Calculated properties

compound & space group & system & theory & remark & result & experimental value \\
\hline
C14 Laves phase NbFe$_2$ & - & biaxially strained by +2% in the (0001) plane, cell otherwise fixed & RPBE & - & net magnetization 1.1 μB/atom & - \\
Ge1 O6 Pb2 Zr1 & Amm2, No. 38 & - & GGA-PBEsol & - & a-axis length 7.605 Å; lattice parameter b 5.860 Å; lattice constant c 6.049 Å; theoretical density 8.307 g/cm3; ⟨d$_{NN}$⟩ 1.988 Å; shortest Pb nearest-neighbour distance 2.422 Å & - \\
AlNbO$_4$ (aluminum niobate) & P-4m2, No. 115 & - & GGA-PBEsol & doubtful: it includes the strain energy of another functional's geometry & E$_f$ -2.8 eV/atom & - \\
HfWO4 & Cmmm & - & GGA-PBEsol & - & atomic volume 12 Å^3/atom & - \\
Cd1 N2 Si1 & P-6m2, No. 187 & using the ZnSiN$_2$ cell parameters & r2SCAN+D3(BJ) & - & computed band gap E$_g$ 0.0 eV & - \\
gallium aluminum nitride (GaAlN$_2$) & P3m1, No. 156 & +1% axial strain in the [0001] direction & MS2 & - & average electron effective mass 0.22 m_0 & - \\
LaScO$_3$ (lanthanum scandate) & P3m1, No. 156 & at 4 gigapascals & GGA-PBEsol & - & average electron effective mass 1.03 m_0 & - \\
manganese iridium nitride (Mn$_3$IrN) & Pm-3m, No. 221 & +1% equibiaxial strain in (001) & SevenNet-0 (machine-learned potential) & - & atomic volume 12 Å^3/atom & unstrained Mn3IrN (Pm-3m): volume 11.98 Å³/atom (diffraction) \\